Formula	Symmetry	Case	Functional	Remark	Result	experiment
In<sub>3</sub>O<sub>4</sub>	I4<sub>1</sub>/amd	-	r²SCAN	-	DOS within ~0.4 eV of E<sub>F</sub> 0.191 states/eV per atom	-
palladium monosilicide	P4/nmm	-	HSE06	-	volume per atom 14 Å³ per atom	PdSi (Pnma): volume = 14.51 Å³/atom (diffraction)
Ta2W3	R-3m	neutral W vacancy (next to 4 Ta and 4 W), 35-atom cell, Ta-rich	PET-OMat-S (machine-learned potential)	-	formation enthalpy 4.0 eV	-
CN	Pnnm	Ga substituting for C, 1 in 32	PBEsol	-	M<sub>tot</sub> per cell 0.926 μ_B; largest local magnetic moment (spin contribution) 0.124 μ_B	-
Fe<sub>3</sub>Si<sub>4</sub>	C2/m	-	PBEsol	-	longitudinal wave speed c<sub>L</sub> in a polycrystal 7.425 km/s; polycrystalline shear wave velocity 3.947 km/s; Debye temperature from elastic constants 568.0 K	-
Cd2Zn5S7	R3m	neutral Cd vacancy (site 1 of 2), 42-atom cell	optPBE-vdW	doubtful: the moment doesn't fit the electron count, so bands are partly filled on this k-mesh	M<sub>tot</sub> per cell 0.743 μ_B; largest local magnetic moment (spin contribution) 0.082 μ_B	-
YZr<sub>5</sub>N<sub>6</sub>(010) surface	C2/m	slab thickness = 14.6 Å	r²SCAN	-	work function 2.6 eV	-
La2Rh	-	(11-20) film, about 8 Å thick	optB88-vdW	-	calculated VBM–CBM gap 0.0 eV	-
TiNi<sub>2</sub>Cu(100) surface	Pmmn	slab thickness = 4.2 Å	PET-OMat-S (machine-learned potential)	-	surface energy per unit area 2.0 J m⁻²	-
HfRh<sub>2</sub>Zn	Fm-3m	copper on the rhodium site (CuRh), site fraction 1/16	optPBE-vdW	-	DOS within ~0.4 eV of E<sub>F</sub> 0.394 states/eV per atom	-
Zr<sub>6</sub>ZnSb<sub>2</sub>	P31m	neutral hydrogen in an interstitial position (H<sub>i</sub>), 27-atom cell, chemical potentials of the pure elements	optPBE-vdW	doubtful: it includes the strain energy of another functional's geometry	formation enthalpy -0.7 eV	-
Hf<sub>3</sub>VIr<sub>12</sub>	P4/mmm	gold on the iridium site (Au<sub>Ir</sub>) (site 2 of 5), site fraction 1/24	PBEsol	-	substitution energy E<sub>sub</sub> 1.2 eV	-
BaVO<sub>2</sub>H	P4/mmm	-	r2SCAN+D3(BJ)-ATM	-	DOS within ~0.4 eV of E<sub>F</sub> 0.267 states/eV per atom; spin polarisation near the Fermi level 99.85 %; largest local magnetic moment (spin contribution) 1.574 μ_B	-
CaGa<sub>4</sub>O<sub>7</sub>	C2/c	palladium on the gallium site (PdGa) (site 1 of 2), x_Pd = 12.5%	HSE06	-	calculated maximum gap around the Fermi energy 2.630 eV; calculated highest occupied to lowest unoccupied eigenvalue gap 2.630 eV; M<sub>tot</sub> per cell 1 μ_B; largest local magnetic moment (spin contribution) 0.529 μ_B	-
HfTi<sub>3</sub>Ga<sub>2</sub>	Pmc2<sub>1</sub>	neutral antisite titanium on the gallium sublattice (TiGa) (next to 1 Hf and 8 Ti), 24-atom cell, chemical potentials of the pure elements	r2SCAN-L	doubtful: it includes the strain energy of another functional's geometry	formation enthalpy 1.9 eV	-
Rh<sub>2</sub>Zn<sub>4</sub>GeSi	P-6m2	-	HSE06	-	DOS within ~0.4 eV of E<sub>F</sub> 0.160 states/eV per atom	-